First-principles data

antimony sesquioxide [P-3m1] was studied in PBE+D3(BJ)-ATM, where its V/N equals 14.2 Å^3/atom. As measured, Sb2O3 (Fd-3m) has a volume of 17.10 Å³/atom (diffraction).
Within DFT-PBE, In$_{6}$SbAs$_{5}$ [P3m1] (uniaxial strain ε = -3% along [0001]) is found to have a V/N of 30.1 Å^3/atom.
ZrSi$_{4}$GeN$_{8}$ [I-4] (+0.8% equibiaxial strain in (001)) was studied in GFN1-xTB (tight binding), where its V/N equals 11.3 Å^3/atom.
VNbCB [R3m] (uniaxial strain ε = +2% along [0001]) was studied in PW91, where its V/N equals 10.8 Å^3/atom.
elemental iron [I4/mmm] (-0.5% equibiaxial strain in (001)) was studied in MACE-MPA-0 (machine-learned potential), where its V/N equals 10.2 Å^3/atom. Experimentally, unstrained Fe (Im-3m) has a volume of 11.70 Å³/atom (8 K, diffraction).
ordered Cd$_{0.5}$Zn$_{0.5}$SnO$_{3}$ [R3] (R3 configuration, 46% heteroatomic pairs) was studied in DFT-PBEsol, where its V/N equals 12.1 Å^3/atom.
Within DFT-PBE, HgGeSe$_{2}$ [Pmn2$_{1}$] (-1.2% equibiaxial strain in (001)) (remark: doubtful: it relaxed to a cell whose proportions differ from the given one's by over 8%) is found to have a V/N of 25.8 Å^3/atom.
Within PBE+D3(BJ), NbPt$_{2}$SeTe$_{5}$ [P3m1] is found to have a V/N of 24.3 Å^3/atom.
Within DFT-r2SCAN, Sn$_{2}$Ge$_{5}$Si$_{5}$ [P3m1] is found to have a V/N of 23.5 Å^3/atom.
Zn5SSe3Te [Imm2] was studied in PET-OMAD-S (machine-learned potential), where its V/N equals 22.8 Å^3/atom.
TiMo$_{2}$SnSe$_{8}$ [C2/m] was studied in GFN1-xTB (tight binding) (remark: doubtful: it relaxed to a cell whose proportions differ from the given one's by over 8%), where its V/N equals 21.3 Å^3/atom.
LiVCl4 [I41md] was studied in DFT-PBEsol, where its V/N equals 19.5 Å^3/atom.
Within DFT-PBEsol, CoFeN2 [P-4m2] is found to have a V/N of 9.2 Å^3/atom.
PbSi$_{3}$C$_{2}$Ge$_{2}$ [P3m1] was studied in rev-vdW-DF2, where its V/N equals 16.5 Å^3/atom.
disilver sulfide [Cmcm] was studied in DFT-PBE, where its V/N equals 21.0 Å^3/atom. In experiments on Ag2S (P21/c), the volume is 18.90 Å³/atom (diffraction).
Within LAK, δ-AuSn [P63/mmc] (+1% uniaxial strain along [11-20]) is found to have a V/N of 25.0 Å^3/atom. Measurements on unstrained AuSn (P63/mmc) find a volume of 22.35 Å³/atom (diffraction).